WC-type ZrTe: calculated and measured properties

Lattice constant a. Calculations give 3.806 Å with r2SCAN, 3.795 Å with PBE and 3.736 Å with PBEsol. Experiment gives 3.763 Å (diffraction).

Lattice constant c. Calculations give 3.89 Å with PBE, 3.854 Å with PBEsol and 3.868 Å with r2SCAN. Measurements give 3.862 Å (diffraction) and 3.86 Å (295 K, powder X-ray diffraction).

Volume. Calculations give 23.89 Å³/atom with optB86b-vdW, 24.27 Å³/atom with SevenNet-0 (machine-learned potential), 23.87 Å³/atom with rMS-RPBEl, 23.4 Å³/atom with PET-OMAD-S (machine-learned potential), 23.59 Å³/atom with revTPSS, 24.41 Å³/atom with optB88-vdW, 22.95 Å³/atom with LDA, 23.72 Å³/atom with HSE06, 24.03 Å³/atom with vdW-DF-cx, 23.3 Å³/atom with PBEsol, 24.25 Å³/atom with PBE, 24.44 Å³/atom with SevenNet-l3i5 (machine-learned potential), 24.27 Å³/atom with r2SCAN and 24.33 Å³/atom with r2SCAN-L. In the lab it is 23.68 Å³/atom (diffraction).